| Formula | Space group | Case | Method | Remark | Maximum zone-center phonon frequency (no LO-TO splitting) [cm⁻¹] | measured |
|---|---|---|---|---|---|---|
| tetragonal Co2MgPd9 | I4/mmm | - | EAM (force field) | without LO-TO splitting | 383 | - |
| In2Si2O7 | C2/m | +2% uniaxial strain along [001], other dimensions held | DFT-PBEsol | without LO-TO splitting | 1111 | unstrained In2Si2O7 (C2/m): highest zone-centre phonon = 1175 cm⁻¹ (infrared spectroscopy) |
| InAl5SbAs5 | Pmm2 | - | SevenNet-l3i5+D3(BJ) (machine-learned potential) | without LO-TO splitting | 363 | - |
| Ta5W4Ru | P4/mmm | - | DFT-PBEsol | without LO-TO splitting | 215 | - |
| monoclinic GePb4Sn5 | Cm | - | MACE-MPA-0 (machine-learned potential) | without LO-TO splitting | 151 | - |
| cubic Ag2HfO6S | Fm-3m | - | PET-OMat-S+D3(BJ) (machine-learned potential) | without LO-TO splitting | 860 | - |
| tetragonal CaPb6Sc | P4/mmm | - | PET-OMat-S (machine-learned potential) | without LO-TO splitting | 137 | - |
| monoclinic Ba3Ge3Pb2SiSr3 | C2 | - | DFT-PBEsol | without LO-TO splitting | 250 | - |
| Na2AgAuTe2 | P-6m2 | - | DFT-PBEsol | without LO-TO splitting | 168 | - |
| InSnCrH6 | P-6m2 | - | rVV10 | without LO-TO splitting | 1605 | - |
| orthorhombic SbSc2Te | Pmmn | - | DFT-PBEsol | without LO-TO splitting | 258 | - |
| Cs2CeCl6 | Fm-3m | - | PBEsol+U | without LO-TO splitting | 284 | - |
| rhombohedral HgNa4P2 | R-3m | +0.75% uniaxial strain along [0001] | DFT-PBEsol | without LO-TO splitting | 334 | unstrained HgNa4P2 (R-3m): highest zone-centre phonon = 350 cm⁻¹ (powder, far-infrared absorption) |
| tetragonal AuHfSi2 | P4/nmm | - | HISS | without LO-TO splitting | 310 | - |
| monoclinic Cs2U2O7 (cesium diuranate) | C2/m | - | DFT-r2SCAN | without LO-TO splitting | 772 | - |
| tetragonal Co3Hf2Zr | P4/mmm | - | MACE-MPA-0 (machine-learned potential) | without LO-TO splitting | 175 | - |
| In2S2Se | R-3m | - | PET-MAD-S 1.6+D3(BJ) (machine-learned potential) | without LO-TO splitting | 289 | - |
| hexagonal AgCs2CuTe2 | P-6m2 | - | SevenNet-0 (machine-learned potential) | without LO-TO splitting | 155 | - |
| tetragonal Ir2Si2Sr | I4/mmm | - | DFT-PBEsol | without LO-TO splitting | 402 | - |
| CaHgGe | P63mc | - | PET-MAD-S 1.6 (machine-learned potential) | without LO-TO splitting | 211 | - |
| tetragonal Al8Cu2Ni3Rh3 | P4/mmm | - | PET-OMat-S (machine-learned potential) | without LO-TO splitting | 353 | - |
| C6H12N4O8Sn | P-1 | - | r²SCAN+D3(BJ) | without LO-TO splitting | 3380 | - |
| tetragonal HgKPS4 | I-4 | - | PET-MAD-S 1.6+D3(BJ) (machine-learned potential) | doubtful: it relaxed to a cell whose proportions differ from the given one's by over 8%; without LO-TO splitting | 527 | - |
| orthorhombic AgCoCuSn | Pmmm | +1.5% shear strain between [010] and [100] | DFT-HSE06 | without LO-TO splitting | 212 | - |
| cubic PuRh3 | Pm-3m | +1.2% biaxial strain in the (111) plane | PET-OMat-S (machine-learned potential) | without LO-TO splitting | 167 | - |
| Hf2Ni4ZnAl | P-3m1 | - | DFT-PBEsol | without LO-TO splitting | 365 | - |
| Ir2Cu | P2/m | - | MACE-MPA-0 (machine-learned potential) | without LO-TO splitting | 200 | - |
| Ti4MoRh3 | P4/mmm | - | PET-OMat-S (machine-learned potential) | without LO-TO splitting | 298 | - |
| rhombohedral CoLu | R-3m | - | DFT-PBEsol | without LO-TO splitting | 194 | - |
| tetragonal NiP2U | P4/nmm | - | PET-OMat-S (machine-learned potential) | without LO-TO splitting | 354 | - |
| cubic LuF3 (lutetium fluoride) | Pm-3m | +2.4% uniaxial strain along [001] | DFT-PBEsol | without LO-TO splitting | 434 | unstrained LuF3 (Pnma): highest zone-centre phonon = 528 cm⁻¹ (295 K, polarized Raman) |
| orthorhombic CS2 (carbon disulfide) | Cmce | - | DFT (LDA) | doubtful: it relaxed to a cell whose proportions differ from the given one's by over 8%; without LO-TO splitting | 1554 | highest zone-centre phonon = 1530 cm⁻¹ (ATR infrared) |